Calculated properties

KYS2 [R-3m, No. 166] by r²SCAN => computed smallest direct gap 3.411 eV
TlInS2-II [R-3m] by HSE06@PBE => computed smallest direct gap 1.730 eV [measured: TlInS2 (layered, C2/c): smallest direct gap = 2.58 eV (10 K, absorption and reflection spectroscopy)]
ordered Ge0.5Si0.5C [P-6m2, No. 187], uniaxial [1-100] strain of -3%, laterally clamped by PBE+D3 => computed smallest direct gap 1.772 eV
argutite (GeO2), +1.5% biaxial strain in (001), no Poisson relaxation by GW (G0W0 from PBEsol) => computed smallest direct gap 3.250 eV [measured: unstrained GeO2 (rutile, P42/mnm): optical gap = 5.35 eV (direct-allowed transition)]
wurtzite ZnS by HSE06@PBE => computed smallest direct gap 3.488 eV [measured: band gap = 3.91 eV (2H, 2 K, gap at Gamma)]
rock-salt RbF [Fm-3m, No. 225] by GGA-PBEsol => computed smallest direct gap 5.740 eV [measured: band gap = 10.5 eV (rocksalt, 80 K, direct, Γ15(3/2)-Γ1 interband threshold, optical absorption)]
zinc-blende BP, +2.4% biaxial strain parallel to (001) by GW (G0W0 from PBE) => computed smallest direct gap 3.933 eV [measured: BP (F-43m): smallest direct gap = 4.25 eV (film, photo- and electroreflectance)]
TlBiS2 [R-3m, No. 166] by HSE => computed smallest direct gap 0.666 eV [measured: band gap = 0.4 eV]
ordered Mg0.5Zn0.5O [P-6m2, No. 187], -2% biaxial strain parallel to (0001) by HSE06@PBE => computed smallest direct gap 3.906 eV [measured: Mg0.5Zn0.5O (alloy, P63mc): band gap = 4.5 eV (film)]
C [Fd-3m, No. 227], -1% biaxial strain parallel to (001) by GGA-PBEsol => computed smallest direct gap 5.494 eV [measured: unstrained C (diamond, Fd-3m): smallest direct gap = 7.3 eV (Γ25'v to Γ15c)]
NaCl-type NaBr, +2% biaxial strain parallel to (111) by GW (G0W0 from LDA) => computed smallest direct gap 6.437 eV [measured: unstrained NaBr (rock-salt, Fm-3m): band gap = 7.5 eV (approximate)]
SiGe [P3m1] by vdW-DF2 => computed smallest direct gap 1.180 eV
c-BAs, at a pressure of 12 GPa by GFN1-xTB (tight binding) => computed smallest direct gap 3.712 eV [measured: BAs (zinc blende, F-43m) at ambient pressure: smallest direct gap = 4.12 eV (300 K, spectroscopic ellipsometry)]
AlAs, at the lattice parameters of AlP by GW (G0W0 from PBE) => computed smallest direct gap 3.707 eV [measured: unstrained AlAs (F-43m): smallest direct gap = 3.13 eV (Gamma-Gamma)]
CaGaSiH [P3m1, No. 156] by GW (G0W0 from LDA) => computed smallest direct gap 1.793 eV
NaSbF6 [Fm-3m], at 3 GPa by PBE0@PBE => computed smallest direct gap 8.650 eV